compound, symmetry, system, functional, remark, result, measured
Nb2RuNi, P4/mmm, -, PET-OMat-S (machine-learned potential), without LO-TO splitting, highest-frequency Γ mode without LO–TO splitting 245 cm⁻¹, -
Hf2CdC, R-3m, -, HSE, -, lowest Γ-point phonon frequency excluding acoustic modes (imaginary reported as negative) 76.51 cm⁻¹, -
TaS2H, R3m, -, MS-PBEl, doubtful: it includes the strain energy of another functional's geometry, formation energy -0.8 eV/atom, -
PtPd2In, P4/mmm, -, vdW-DF3-opt2, -, density of states within about 0.2 eV of the Fermi energy 0.806 states/eV per atom; mean magnitude of the group velocity on the Fermi surface 3.597 10⁵ m/s, -
Ta2O5, Cmmm, -, GGA-PBEsol, -, V/N 14 Å^3/atom, Ta2O5 (Pmmm): volume = 12.73 Å³/atom (diffraction)
TaAu, P4/nmm, "SL with (m, n) = (2, 2)", HSE, -, calculated energy gap 0.0 eV, -
La2Ga2Te3Se, Pm, -, GGA-PBEsol, -, calculated energy gap 0.4 eV, -
In3AlAs2Sb2, P3m1, -, mTASK, -, calculated direct band gap 0.182 eV, -
ZnAl2SnO6, P-3m1, with the lattice vectors of CdAl2SnO6, HSE06+D3(BJ), -, calculated energy gap 0.5 eV, -
HfCu2Si2, I4/mmm, -, HSE, -, calculated energy gap 0.0 eV, -
BeGaAlTe4, I-4, "biaxially strained by +1.6% in the (001) plane, cell otherwise fixed", PET-MAD-S 1.6+D3(BJ) (machine-learned potential), -, lowest Γ-point phonon frequency excluding acoustic modes (imaginary reported as negative) 73.59 cm⁻¹, -
VPd3, Pm-3m, -, HSE, not the ground state; doubtful, lowest Γ-point phonon frequency excluding acoustic modes (imaginary reported as negative) 127.2 cm⁻¹, -
BaSrSb, P4/nmm, -, HSE, -, calculated energy gap 0.0 eV, -
MgAl2O4 spinel, Fd-3m, -2.4% (111) biaxial strain, GGA-PBEsol, without LO-TO splitting, highest-frequency Γ mode without LO–TO splitting 779 cm⁻¹, "unstrained MgAl2O4 (cubic spinel, Fd-3m): highest zone-centre phonon = 768 cm⁻¹ (single crystal, confocal Raman)"
In2Ga2NSb3, P3m1, -, HSE, -, lowest Γ-point phonon frequency excluding acoustic modes (imaginary reported as negative) 26.81 cm⁻¹, -
ScTiP2, R-3m, -, TM, -, calculated energy gap 0.0 eV, -